Computed values

- strontium manganese arsenide Sr2MnAs2 (Cmc21): r2SCAN+rVV10 electron effective mass 0.56 electron masses
- sodium cadmium gallium fluoride NaCdGaF6 (P-31c): DFT-r2SCAN electron effective mass 0.51 electron masses
- rubidium calcium cadmium oxide Rb2CaCd2O4 (C2/m): DFT-r2SCAN electron effective mass 0.46 electron masses
- cesium magnesium scandium selenide CsMgScSe3 (P21/m): r2SCAN+rVV10 electron effective mass 1.10 electron masses
- zinc aluminum boride ZnAl2B28 (P1): DFT-r2SCAN electron effective mass 0.98 electron masses
- Ba2Zn2SbAsF2 (P4mm): DFT-r2SCAN electron effective mass 0.19 electron masses
- Zn3InGaO6 (Cm): DFT-r2SCAN electron effective mass 0.23 electron masses; vs expt.: Zn3InGaO6 (R-3m): electron mass = 0.2 m_e (Seebeck coefficient against carrier density)
- potassium sodium scandium chloride K3Na3ScCl8 (R-3m): r2SCAN+rVV10 electron effective mass 14.00 electron masses
- BaMnO(BO3) (Pnma): r2SCAN+U electron effective mass 5.70 electron masses
- bismuth niobate (P-1): DFT-r2SCAN electron effective mass 1.70 electron masses
- Zn2TiO4 (Imma): DFT-r2SCAN electron effective mass 1.10 electron masses
- Ba2BiCoO6 (I4/mmm): r2SCAN+U electron effective mass 0.51 electron masses
- C28H40Cl4N2Nb (P1): r2SCAN+rVV10 electron effective mass 27.00 electron masses
- AlCrW2O8 (P2/c): r2SCAN+U electron effective mass 3.20 electron masses
- ordered K0.5Li0.5TlCl4 (I-4): r2SCAN+rVV10 electron effective mass 0.59 electron masses
- praseodymium platinum oxide Pr2PtO4 (Cmce): DFT-r2SCAN electron effective mass 2.00 electron masses
- Sr(OH)I·4H2O (P-1): r2SCAN+rVV10 electron effective mass 0.42 electron masses
- copper(II) hexafluorotitanate (I4/mmm): DFT-r2SCAN electron effective mass 1.40 electron masses
- UCl4F (I4/m): r2SCAN+rVV10 electron effective mass 24.00 electron masses
- InAlIrO6 (P-31c): DFT-r2SCAN electron effective mass 3.30 electron masses
- Ca3CdON2 (P4/mmm): DFT-r2SCAN electron effective mass 0.79 electron masses
- rubidium potassium copper chloride RbKCuCl4 (P21/m): r2SCAN+rVV10 electron effective mass 10.00 electron masses
- lanthanum magnesium oxide La2MgO4 (I4/mmm): DFT-r2SCAN electron effective mass 0.58 electron masses
- CaYCuTeSe2 (Cmcm): r2SCAN+rVV10 electron effective mass 0.70 electron masses